BeGaAlTe4 (I-4, #82) was studied in HSE06, where its magnetic moment equals 0.0 μB per atom.

RbSbB2O6 (Pmn21, #31) was studied in HSE06, where its calculated band gap equals 4.8 eV.

Within r²SCAN, V2NiGa (Immm, #71) is found to have a largest atomic moment of 1.15 μB, a magnetisation of 0.00 T, a size of the spin polarisation at Fermi level of 0.00 % and a lead of parallel spins over the best other order of -40 meV per magnetic atom.

Within HSE06, K2ZnTe2 (Ibam) is found to have a calculated band gap of 2.9 eV. When K2ZnTe2 (Ibam) is measured, the band gap is 3.0 eV (powder, optical).

ZnWO4 (P2/c) was studied in Boltzmann equation in r2SCAN, where its share of the lattice thermal conductivity that is tunnelling between modes at 300 K by the Boltzmann equation in r2SCAN equals 8.42 %, its ratio of the best direction's lattice thermal conductivity to the worst's at 300 K by the Boltzmann equation in r2SCAN equals 2.50, its lattice thermal conductivity in its worst direction at 300 K by the Boltzmann equation in r2SCAN equals 2.57 W/(m K), its mean width of the phonons, as a share of their frequency, at 300 K by the Boltzmann equation in r2SCAN equals 2.50 %, its mean lattice thermal conductivity at 300 K by the Boltzmann equation in r2SCAN equals 4.37 W/(m K) and its mean lattice thermal conductivity in r2SCAN at 300 K in grains of 20 nm equals 2.63 W/(m K). Experimentally, it has a thermal conductivity of 3.17 W/(m K) (along b, 300 K, steady-state longitudinal heat flow).

Mg3TeSe2 (Cc) (temperature: 300, grain: 20, mass of: Mg, mass: 79.0) was studied in Boltzmann equation in r2SCAN, with Mg's mass set to 79, where its mean lattice thermal conductivity in grains of 20 nm at 300 K by the Boltzmann equation in r2SCAN, with one element's mass changed equals 2.20 W/(m K).

Within HSE06, AgZnGaTe3 (Cm) is found to have a least vertical distance from the electrons' band to the next, near its edge, in HSE06, up to 5 eV of 1.30 eV.

Within r²SCAN, Chevrel-phase YMo6S8 is found to have a formation energy of -1.1 eV per atom.

Within r2SCAN's bands fitted to HSE06's (with spin-orbit coupling), CdSiP2 chalcopyrite is found to have a band gap of the bands used, in HSE06 with spin-orbit coupling of 1.98 eV.

Within r2SCAN+rVV10, AgCuCdSiTe4 (I-4, #82) is found to have a shear modulus of 19 GPa and a Young's modulus of 50 GPa.

Within r2SCAN+rVV10, LiGe2Te3 (Pnma) is found to have a volume of 27 Å³ per atom.

La2Te (R-3m, #166) was studied in GGA-PBEsol, where its shear modulus equals 15 GPa and its Young's modulus equals 40 GPa.

The (10-12) face of SrLa2Ga6 (P6/mmm, #191) was studied in r²SCAN, where its work function equals 3.7 eV.

Within r²SCAN, the (001) face of Tb4N3 (I4/mmm, #139) is found to have a surface energy of 1.1 J/m².

Nd2IrAg (P21/m, #11) was studied in r²SCAN, where its width of the hyperbolic range of photon energy equals 0.00 eV, its chroma C* equals 2, its lightness L* equals 76, its redness a* equals -1, its yellowness b* equals -2 and its least plasma energy over polarisations equals 3.39 eV.

LiAg3 (I4/mmm, #139) was studied in isotropic Eliashberg theory in r2SCAN, where its superconducting temperature by isotropic Eliashberg theory equals 0.0 K.